DFT results

defect chalcopyrite mercury gallium selenide by HSE06 with spin-orbit coupling → theoretical electronic band gap 1.75 eV; vs measured: band gap 1.95 eV (single crystal, photoelectric measurements)
ThSbN (space group P4/nmm, tetragonal) by r²SCAN+rVV10 → theoretical electronic band gap 0.00 eV
orthorhombic silicon disulfide (space group Ibam, orthorhombic) by r²SCAN+D3 → theoretical electronic band gap 3.13 eV
CaYAgS3 (space group P-3m1) by HSE06 → theoretical electronic band gap 0.00 eV
2H-molybdenum ditelluride by HSE06 → theoretical electronic band gap 1.22 eV; vs measured: band gap 1.0 eV (2H, bulk, indirect)
AgTa(BO3)2 (space group R-3, rhombohedral) by HSE06 → theoretical electronic band gap 4.43 eV
Cs7GaP8O24 (space group P1) by HSE06 → theoretical electronic band gap 5.56 eV
CdSb2O6 (space group P-31m, trigonal) by HSE06 → theoretical electronic band gap 3.56 eV; vs measured: optical gap 3.48 eV (at an unstated temperature, from a diffuse-reflectance Tauc plot, on a powder)